{"formula": "cubic potassium trifluorozincate", "xc": "a hybrid's calculation of manganese's light (HSE06 ΔSCF on r2SCAN+U's structure, scaled to measurement)", "energy of Mn²⁺'s emission [eV]": 2.138}
{"formula": "ordered Mg0.5Cd0.5Se0.5S0.5", "sg": "Pca2_1", "case": "ion: Mn2+, site: Cd", "xc": "a hybrid's calculation of manganese's light (HSE06 ΔSCF on r2SCAN+U's structure, scaled to measurement)", "energy of Mn²⁺'s emission [eV]": 2.205}
{"formula": "podlesnoite (BaC2Ca2F2O6)", "xc": "a hybrid's calculation of manganese's light (HSE06 ΔSCF on r2SCAN+U's structure, scaled to measurement)", "energy of Mn²⁺'s emission [eV]": 2.266}
{"formula": "B2CaGa2O7", "sg": "R32", "xc": "a hybrid's calculation of manganese's light (HSE06 ΔSCF on r2SCAN+U's structure, scaled to measurement)", "energy of Mn²⁺'s emission [eV]": 2.174}
{"formula": "akimotoite (MgSiO3)", "sg": "R-3", "xc": "a hybrid's calculation of manganese's light (HSE06 ΔSCF on r2SCAN+U's structure, scaled to measurement)", "energy of Mn²⁺'s emission [eV]": 1.753}
{"formula": "La2O6PtZn", "sg": "P2_1/c", "xc": "a hybrid's calculation of manganese's light (HSE06 ΔSCF on r2SCAN+U's structure, scaled to measurement)", "energy of Mn²⁺'s emission [eV]": 1.51}
{"formula": "calcium perrhenate (CaRe2O8)", "sg": "P-3m1", "xc": "a hybrid's calculation of manganese's light (HSE06 ΔSCF on r2SCAN+U's structure, scaled to measurement)", "energy of Mn²⁺'s emission [eV]": 1.823}
{"formula": "double perovskite tricalcium tellurate", "xc": "a hybrid's calculation of manganese's light (HSE06 ΔSCF on r2SCAN+U's structure, scaled to measurement)", "energy of Mn²⁺'s emission [eV]": 2.184}
{"formula": "calcium carbonate (CaCO3)", "sg": "P-1", "xc": "a hybrid's calculation of manganese's light (HSE06 ΔSCF on r2SCAN+U's structure, scaled to measurement)", "energy of Mn²⁺'s emission [eV]": 2.061}
{"formula": "CdGeO6Te", "sg": "P312", "xc": "a hybrid's calculation of manganese's light (HSE06 ΔSCF on r2SCAN+U's structure, scaled to measurement)", "energy of Mn²⁺'s emission [eV]": 2.361}
{"formula": "B1 magnesium selenide", "xc": "a hybrid's calculation of manganese's light (HSE06 ΔSCF on r2SCAN+U's structure, scaled to measurement)", "energy of Mn²⁺'s emission [eV]": 1.965}
{"formula": "CaNb4O11", "sg": "P6_322", "xc": "a hybrid's calculation of manganese's light (HSE06 ΔSCF on r2SCAN+U's structure, scaled to measurement)", "energy of Mn²⁺'s emission [eV]": 1.866}
{"formula": "B2MgO5Zn", "sg": "P-1", "case": "ion: Mn2+, site: Mg", "xc": "a hybrid's calculation of manganese's light (HSE06 ΔSCF on r2SCAN+U's structure, scaled to measurement)", "energy of Mn²⁺'s emission [eV]": 1.975}
{"formula": "CaSnF6", "sg": "R-3", "xc": "a hybrid's calculation of manganese's light (HSE06 ΔSCF on r2SCAN+U's structure, scaled to measurement)", "energy of Mn²⁺'s emission [eV]": 2.35}
{"formula": "Na2O7Si2Zn2", "sg": "Ama2", "xc": "a hybrid's calculation of manganese's light (HSE06 ΔSCF on r2SCAN+U's structure, scaled to measurement)", "energy of Mn²⁺'s emission [eV]": 2.272}
{"formula": "Br3MgTl", "sg": "Cmcm", "xc": "a hybrid's calculation of manganese's light (HSE06 ΔSCF on r2SCAN+U's structure, scaled to measurement)", "energy of Mn²⁺'s emission [eV]": 2.134}
{"formula": "Ga2Mg2S3Te2", "sg": "P-3m1", "xc": "a hybrid's calculation of manganese's light (HSE06 ΔSCF on r2SCAN+U's structure, scaled to measurement)", "energy of Mn²⁺'s emission [eV]": 1.755}
{"formula": "MgHfO3", "sg": "R3c", "xc": "a hybrid's calculation of manganese's light (HSE06 ΔSCF on r2SCAN+U's structure, scaled to measurement)", "energy of Mn²⁺'s emission [eV]": 1.75}
{"formula": "LuMg2O6Sb", "sg": "R3", "xc": "a hybrid's calculation of manganese's light (HSE06 ΔSCF on r2SCAN+U's structure, scaled to measurement)", "energy of Mn²⁺'s emission [eV]": 1.837}
{"formula": "As2BaO8Zn2", "sg": "P2_1/c", "case": "ion: Mn2+", "xc": "a hybrid's calculation of manganese's light (HSE06 ΔSCF on r2SCAN+U's structure, scaled to measurement)", "energy of Mn²⁺'s emission [eV]": 1.761}
{"formula": "Sr2CaWO6", "sg": "P21/c", "xc": "a hybrid's calculation of manganese's light (HSE06 ΔSCF on r2SCAN+U's structure, scaled to measurement)", "energy of Mn²⁺'s emission [eV]": 1.886}
{"formula": "calcium diiodide (CaI2)", "sg": "P-3m1", "xc": "a hybrid's calculation of manganese's light (HSE06 ΔSCF on r2SCAN+U's structure, scaled to measurement)", "energy of Mn²⁺'s emission [eV]": 1.994}
{"formula": "orthorhombic zinc germanium dinitride", "sg": "Pna2_1", "xc": "a hybrid's calculation of manganese's light (HSE06 ΔSCF on r2SCAN+U's structure, scaled to measurement)", "energy of Mn²⁺'s emission [eV]": 2.083}
{"formula": "Ca2BiO2(AsO4)", "sg": "Cmc21", "xc": "a hybrid's calculation of manganese's light (HSE06 ΔSCF on r2SCAN+U's structure, scaled to measurement)", "energy of Mn²⁺'s emission [eV]": 1.938}